{"compound": "MgIr4", "space_group": "I4/m", "method": "PBEsol", "volume [Å^3/atom]": 14.2}
{"compound": "hexagonal KO₂Sc", "space_group": "P6₃/mmc", "method": "r²SCAN", "volume [Å^3/atom]": 13.6}
{"compound": "AgI", "space_group": "R3m", "method": "r²SCAN", "volume [Å^3/atom]": 30.2, "expt.": "AgI (P6mm): volume = 34.45 Å³/atom (diffraction)"}
{"compound": "tetragonal Ga₂MgTe₄", "space_group": "I4̄", "method": "r2SCAN+rVV10", "volume [Å^3/atom]": 31.9}
{"compound": "hexagonal HMo₂P", "space_group": "P6₃/mmc", "method": "r²SCAN", "volume [Å^3/atom]": 11.5}
{"compound": "hexagonal B₃Ba₂BrS₆", "space_group": "P6̄", "method": "HSE06", "volume [Å^3/atom]": 29.0}
{"compound": "LiZrPtTl", "space_group": "F-43m", "method": "r2SCAN+rVV10", "volume [Å^3/atom]": 17.4}
{"compound": "tetragonal CdHg₅Li₂Mg₂", "space_group": "P4/mmm", "method": "r²SCAN", "volume [Å^3/atom]": 19.9}
{"compound": "LiLaC", "space_group": "P42/mmc", "method": "r²SCAN", "volume [Å^3/atom]": 19.2}
{"compound": "orthorhombic Ag₂Br₃ClZn", "space_group": "Pmn2₁", "method": "r2SCAN+rVV10", "volume [Å^3/atom]": 27.0}
{"compound": "cubic H₆IrRb₂Tl", "space_group": "Fm3̄m", "method": "r2SCAN+rVV10", "volume [Å^3/atom]": 14.8}
{"compound": "Cs6LiPb8", "space_group": "R-3", "method": "r2SCAN+rVV10", "volume [Å^3/atom]": 47.4}
{"compound": "hexagonal As₂BeCa₂", "space_group": "P6̄m2", "method": "r2SCAN+rVV10", "volume [Å^3/atom]": 22.1}
{"compound": "monoclinic CaO₈Re₂", "space_group": "C2/m", "method": "r²SCAN", "volume [Å^3/atom]": 18.6}
{"compound": "CaPdC3", "space_group": "P6/mmm", "method": "r²SCAN", "volume [Å^3/atom]": 13.7}
{"compound": "orthorhombic GeP₂", "space_group": "Pmc2₁", "method": "r2SCAN+rVV10", "volume [Å^3/atom]": 22.3}